Computed values

Ga4Al2AsP5 (P1) | PBEsol+D3 | formation energy from the elements -0.42 eV/atom
Al8Sb3As3Bi2 (Fmm2) | GGA-PBE | calculated density 4.499 g/cm^3 | average nearest-neighbour interatomic distance 2.584 Å | lattice parameter along the a axis 8.608 Å | unit-cell edge length b 8.609 Å | cell parameter along the c axis 24.38 Å | average distance from Sb to its 4 nearest neighbors 2.682 Å
MoTiTe$_{4}$ (P-6m2, No. 187) | rev-vdW-DF2 | DOS within ~0.4 eV of E$_{F}$ 0.425 states/eV per atom
Ge$_{4}$SOSeTe (Pm, No. 6) | MS2 (remark: doubtful: it includes the strain energy of another functional's geometry) | mixing enthalpy with respect to Pm Ge$_{4}$S$_{2}$SeTe and Pm Ge$_{4}$O$_{2}$SeTe 27.95 meV atom⁻¹
ordered SnTe$_{0.25}$S$_{1.25}$Se$_{0.5}$, 2D slab | GGA-PBEsol | ΔE$_{mix}$ vs. isostructural 2D Sn$_{2}$S$_{3}$Se and 2D Sn$_{2}$Te$_{3}$Se 12.93 meV atom⁻¹
barium selenite (BaSeO$_{3}$) (P2$_{1}$/m, No. 11), (0 1 0) face, slab thickness = 8.5 Å | HSE06@PBE | computed direct gap E$_{g}$,dir 5.050 eV
Al2PAs (R3m), (11-20) surface, 9.9 Å film | PBE+D4 | electron affinity (EA) 4.63 eV
ScInO$_{3}$ (P6$_{3}$/mmc, No. 194), neutral oxygen vacancy (4-fold site), supercell of 30 atoms | GGA-PBEsol | average outward relaxation of the first-neighbor shell around the defect 0.007 Å | largest atomic shift in the host crystal 0.163 Å
LuScSbBi (R3m, No. 160) | PET-OMAD-S (machine-learned potential) | G$_{H}$ 22.38 GPa | Hill-averaged Young's modulus 59.20 GPa | c$_{11}$ 79.21 GPa | c$_{12}$ 35.48 GPa | c$_{13}$ 49.01 GPa | c$_{33}$ 77.76 GPa
CrMoW$_{2}$N$_{4}$ (Cm, No. 8), neutral nitrogen vacancy (next to 3 Cr and 3 W), supercell of 24 atoms | r²SCAN (remark: doubtful) | DOS within ~0.4 eV of E$_{F}$ 0.481 states/eV per atom
ordered LuScAs$_{0.5}$P$_{1.5}$ (I4/mmm, No. 139) | GGA-PBE | volume per atom 20.5 Å^3/atom
HfTiO4 (I-4m2), (100) surface, 5.9 Å film | HSE | valence band maximum below the vacuum level 7.70 eV
ordered Hf$_{0.5}$Zr$_{0.5}$O$_{2}$ (Pmmn, No. 59), (0 1 0) face, slab thickness = 7.1 Å | HSE06@PBE | computed direct gap E$_{g}$,dir 5.472 eV
Si2C3 (C2/m) | DFT-LDA | computed direct gap E$_{g}$,dir 1.454 eV
NiCoSi$_{4}$ (R-3m, No. 166), germanium-for-silicon substitution (4-fold site), with 6.25% germanium | r²SCAN | DOS within ~0.4 eV of E$_{F}$ 0.184 states/eV per atom
ordered Sn$_{0.25}$Ge$_{0.75}$S$_{0.25}$Se$_{0.75}$ (Pm, No. 6) | HSE06@PBE | computed largest spacing between adjacent energy levels near the Fermi level 1.154 eV | computed electronic gap between occupied and empty levels 1.154 eV
ordered Al$_{0.5}$Ga$_{0.5}$As (Cm, No. 8) | GFN1-xTB (tight binding) | bulk modulus B 61 GPa
In$_{3}$Se$_{2}$S (Cm, No. 8) | rev-vdW-DF2 | average electron effective mass 0.08 m_e
1T-SnSe2 (P-3m1), sheet, 1 layer | HSE03 | electron affinity (EA) 5.16 eV [experiment: SnSe2 (P-3m1): electron affinity 5.18 eV (n-type)]
ordered Hf$_{0.5}$Zr$_{0.5}$NI (R3m, No. 160), neutral nitrogen vacancy (next to 1 Hf and 3 Zr), 24-atom cell, μ$_{i}$ = μ$_{i}$(pure element) | SevenNet-l3i5 (machine-learned potential) (remark: doubtful: it includes the strain energy of another functional's geometry) | defect formation energy 3.14 eV
ordered GeS$_{0.25}$Se$_{0.75}$, 2D slab | GGA-PBEsol | valence band maximum below the vacuum level 4.33 eV
silicon (Si), neutral silicon self-interstitial, 32-atom cell, μ$_{i}$ = μ$_{i}$(pure element) | SCC-DFTB (tight binding) | defect formation energy 6.74 eV
TiB (Pnma), (001) surface, 4.6 Å film | GGA-PBE | average nearest-neighbour interatomic distance 1.970 Å | slab thickness between the outermost nuclei 3.335 Å | shortest interatomic distance 1.753 Å
bismuth sulfoiodide (BiSI) (Pnma, No. 62), (0 1 0) face, slab thickness = 6.2 Å | PW91 | electron affinity (EA) 4.06 eV [experiment: BiSI (Pnma): electron affinity 4.3 eV (film, nanostructure, UPS ionisation energy minus optical gap)]